Simulation summary

Crystal & Symmetry & Case & Method & Remark & Result & experimental value \\
\hline
tetragonal Sr$_{2}$ScO$_{3}$Cl & P4/nmm & (100) surface plane, 4.1 Å slab & PBEsol & - & electron affinity 1.93 eV & - \\
La$_{5}$RuSn$_{2}$ & - & (010) surface slab, film thickness ~12 Å, plane indexed on the ordered lattice, Y replacing the outermost La atoms & SG4 & - & work function 3.05 eV & - \\
tetragonal PtNi$_{3}$Si$_{2}$ & P4mm & neutral Si vacancy defect (Vac$_\text{Si}$) (next to 8 Ni and 1 Pt), vs. pure elements, 24 atoms/cell & PBEsol & - & formation energy 3.41 eV & - \\
orthorhombic Mn$_{5}$Co$_{6}$Si & Immm & (001) surface plane, 5.9 Å slab & PBEsol & - & net magnetic moment 1.68 μB/atom & - \\
cubic Nb$_{6}$MoSn & Pm$\bar{3}$ & neutral Nb vacancy defect (Vac$_\text{Nb}$), supercell of 32 atoms & r²SCAN & - & mean outward shift of the defect site's first shell of neighbours -0.013 Å; largest shift of a host atom 0.158 Å & - \\
M'-YTaO4 & P2/c & N substituting for O (3-fold site), 12.5% N & HSE06@PBE & - & calculated widest gap near the Fermi level 2.544 eV; calculated gap between filled and empty levels 1.988 eV; net spin moment of the cell 1 μB; largest spin moment on one atom 0.261 μB & YTaO4 (P2/c): optical gap = 5.1 eV (at an unstated temperature, from absorption and luminescence, on a powder) \\
HfSn2Se6 & P-3m1 & - & r²SCAN+D3(BJ) & - & lattice constant a 3.799 Å; lattice constant c 18.70 Å & - \\
CsRbPdSe2 & Imm2 & (010) surface, 15.2 Å film & PET-OMAD-S (machine-learned potential) & - & surface energy 0.36 J/m2 & - \\
hexagonal Fr$_{3}$As & P6$_{3}$/mmc & (0001) surface plane, 11.3 Å slab & r²SCAN+D3(BJ)+SOC & - & density of states within about 0.2 eV of the Fermi level 0.702 states/eV per atom & - \\
hexagonal Nb$_{4}$NiInC$_{2}$ & P$\bar{6}$m2 & (11$\bar{2}$0) surface plane, 4.7 Å slab & MACE-MPA-0 (machine-learned potential) & - & surface energy 2.06 J/m2 & - \\
tetragonal NaLiMnBr$_{4}$ & I$\bar{4}$ & - & r²SCAN & doubtful: two programs disagree under PBEsol & lattice constant a 6.543 Å; lattice constant c 10.57 Å & - \\
trigonal Rb$_{2}$NaIrBr$_{6}$ & P$\bar{3}$m1 & (10$\bar{1}$0) surface plane, 6.4 Å slab & HSE06 & - & surface energy 0.08 J/m2 & - \\
monoclinic Hf$_{3}$TiS$_{2}$Se$_{6}$ & C2/m & free-standing 2D crystal, 2 layers thick & r²SCAN & - & ionization energy 5.78 eV & - \\
monoclinic rubidium hydrosulfide & P2$_{1}$/m & neutral H vacancy defect (Vac$_\text{H}$), supercell of 36 atoms & HSE06 & doubtful: differences from other cells or methods may come from unequal k-meshes, smearings or other settings & largest spin moment on one atom 0.510 μB & - \\
hexagonal MgTi$_{5}$ & P$\bar{6}$m2 & (11$\bar{2}$0) surface plane, 5.8 Å slab & PBEsol & - & surface energy 1.77 J/m2 & - \\
trigonal In$_{4}$Ga$_{2}$Se$_{5}$S & P3m1 & neutral In vacancy defect (Vac$_\text{In}$) (site 3 of 4), vs. pure elements, 36 atoms/cell & HSE06+D3(BJ) & doubtful: it includes the strain energy of another functional's geometry & formation energy 3.11 eV & - \\